Simulation summary

compound; symmetry; case; observed; method; computed band gap [eV]
CaPbZrTiO₆; Pm; (010) plane strained biaxially by +2%; -; GGA-PBEsol; 2.89
NaCl-type rubidium bromide; -; -; optical gap = 6.6 eV (lowest absorption peak); HSE06@PBE; 5.38
HfMoTe4; -; sheet, +0.8% biaxial strain in its plane; -; LDA; 0.00
Ga₆P₅As; P4̄m2; -; -; LDA; 1.29
ZrTi₃O₈; C222; -; -; r2SCAN+rVV10; 2.65
CsInP₂S₆; Imm2; -; -; HSE; 2.08
SrAg4SnO4; C2; -; -; GGA-PBE; 1.64
ZrTa₂Si₆; C222; (010) plane strained biaxially by -1.6%; -; r²SCAN; 0.00
RbKHgO₂; I4mm; under uniaxial strain of +1.2% in the [001] direction; -; PBE0@PBE; 4.25
rutile germanium(IV) oxide; -; -; band gap = 4.68 eV (rutile, 10 K, optical absorption); B3LYP; 3.71
GaBN₂; P6̄2m; -; -; HSE06@PBE; 3.55
BiF3; Pnma; -4.5% biaxial strain in the (001) plane; -; GGA-PBE; 4.54
Nb2TiWS8; Cm; -; -; AM05; 0.00
Cs2HgF4; I4/mmm; -1.5% biaxial strain in the (001) plane; -; B3LYP; 3.85
sodium metaantimonite; P4mm; (110) plane strained biaxially by -2%; -; AM05; 1.09
TaNb2C3; Immm; -; -; LDA; 0.00